We ran HSE06@PBE on ordered Zr0.5Hf0.5O2 (space group P4/mmm) (at a pressure of 5 GPa) and found that its calculated minimum direct band gap is 5.380 eV.
We ran HSE06@PBE on GaAl2N3 (space group P3m1) and found that its calculated minimum direct band gap is 4.080 eV. As measured, GaAl2N3 (alloy, P63mc) has a band gap of 4.87 eV (film, optical transmittance and reflectance).
We ran PBEsol on zinc-blende cadmium telluride and found that its calculated minimum direct band gap is 0.595 eV. Measurements on CdTe (F-43m) find a band gap of 1.5 eV (sphalerite, at Γ).
When monoclinic sodium hydroxide (space group P2_1/m) (-0.8% [001] uniaxial strain) is calculated with GLLB-SC, the calculated minimum direct band gap is 6.907 eV.
We ran GW (G0W0@PBE) on Pb2SbI (space group P3m1) and found that its calculated minimum direct band gap is 0.720 eV.
When galena (lead(II) sulfide) (+2.4% [001] uniaxial strain, lateral dimensions fixed) is calculated with GW (G0W0@PBE), the calculated minimum direct band gap is 0.694 eV. As measured, unstrained PbS (rocksalt, Fm-3m) has a smallest direct gap of 0.41 eV (300 K).
We ran GW (G0W0@PBE) on CaHfO3 (space group Pm-3m) (on the lattice of CaTiO3) and found that its calculated minimum direct band gap is 5.862 eV.
We ran HSE06@PBE on wurtzite CdS (space group P63mc) (+2% uniaxial strain along [11-20], other dimensions held) and found that its calculated minimum direct band gap is 2.056 eV. Measurements on unstrained CdS (P63mc) find a band gap of 2.4 eV (295 K).
When ordered Ga0.75Al0.25As (space group P3m1) (+0.5% equibiaxial strain in (0001)) is calculated with PBE0@PBE, the calculated minimum direct band gap is 1.994 eV. In experiments on Ga0.75Al0.25As (alloy, F-43m), the band gap is 1.81 eV (film, 300 K, direct, reflectivity).
When ordered Hf0.5Zr0.5NF (space group P-4m2) (+1% [110] uniaxial strain) is calculated with HSE06@PBE, the calculated minimum direct band gap is 5.274 eV.
We ran r²SCAN on altaite (lead(II) telluride) and found that its calculated minimum direct band gap is 1.038 eV. As measured, PbTe (Fm-3m) has a smallest direct gap of 0.32 eV (rocksalt, 300 K).
When Sr4Sb2O (space group I4/mmm) (in the unit cell of Ca4Sb2O) is calculated with PBEsol, the calculated minimum direct band gap is 0.570 eV.
We ran HSE06@PBE on ZrCl4 (zirconium(IV) chloride) (space group P2/c) (+1.5% shear deformation between [010] and [001]) and found that its calculated minimum direct band gap is 5.195 eV.
We ran PBE on Ga2AlBN4 (space group Pm) (-3% biaxial strain in the (001) plane, other dimensions held) and found that its calculated minimum direct band gap is 2.352 eV.
When ordered Sn0.25Ge0.75S0.5Se0.5 (space group Pm) (-1.6% equibiaxial strain in (001)) is calculated with HSE06@PBE, the calculated minimum direct band gap is 1.363 eV.
When InGa2P2Sb (space group I-4m2) is calculated with r²SCAN, the calculated minimum direct band gap is 0.443 eV.
When ordered InSe0.5S0.5 (space group Pm) (-2.4% equibiaxial strain in (001)) is calculated with HSE06@PBE, the calculated minimum direct band gap is 1.619 eV.
When Na2SeO4 (sodium selenate) (space group Fddd) (+2.4% [001] uniaxial strain) is calculated with HSE06, the calculated minimum direct band gap is 5.299 eV.
When La3TaO7 (space group Cmmm) (+0.5% equibiaxial strain in (001)) is calculated with HSE06@PBE, the calculated minimum direct band gap is 5.502 eV. Experiment gives unstrained La3TaO7 (orthorhombic weberite, Cmcm) a band gap of 4.6 eV.
We ran rev-vdW-DF2 on SnSiGeO6 (space group P1) (-1.5% equibiaxial strain in (001)) and found that its calculated minimum direct band gap is 3.156 eV.
When HfGeSi2O8 (space group I-4m2) (in the unit cell of HfSnSi2O8) is calculated with r2SCAN0, the calculated minimum direct band gap is 3.388 eV.
We ran GW (G0W0@PBE) on CsI (space group Fm-3m) and found that its calculated minimum direct band gap is 5.984 eV. Measurements on CsI (Pm-3m) find a band gap of 6.37 eV.
We ran HSE06@PBE on ordered AlP0.75As0.25 (space group Pm) ((100) plane strained biaxially by +1.5%, remaining dimensions unchanged) and found that its calculated minimum direct band gap is 2.168 eV.
We ran PBE on ordered Sc0.5In0.5N (space group P4/mmm) and found that its calculated minimum direct band gap is 0.754 eV.
We ran PBEsol on Sr2GaSbO6 (space group I4/m) and found that its calculated minimum direct band gap is 1.559 eV.
We ran HSE06@PBE on B2 cesium auride (at a pressure of 2 GPa) and found that its calculated minimum direct band gap is 1.448 eV.
We ran SCAN on AlScO3 (space group Pnma) and found that its calculated minimum direct band gap is 3.835 eV.
We ran HSE06@PBE on ordered Sn0.2Ge0.8Te (space group Cm) ((001) plane strained biaxially by +2.4%, remaining dimensions unchanged) (remark: doubtful: the step to a band edge, which was taken from another method's bands, may not hold here) and found that its calculated minimum direct band gap is 0.910 eV.
We ran HSE06 on ZrSe2 (space group P-3m1) and found that its calculated minimum direct band gap is 1.646 eV. When it is measured, the smallest direct gap is 1.61 eV.
When ordered CsI0.75Br0.25 (space group Im-3m) (at a pressure of 3 GPa) is calculated with HSE06, the calculated minimum direct band gap is 4.819 eV.
When ordered PbS0.5Te0.5 (space group P4/mmm) is calculated with PBE (remark: doubtful: the gap is so narrow that the bands may be crossed or inverted), the calculated minimum direct band gap is 0.083 eV.
When Ca2NCl (calcium nitride chloride) (space group P-3m1) is calculated with HSE06, the calculated minimum direct band gap is 3.404 eV.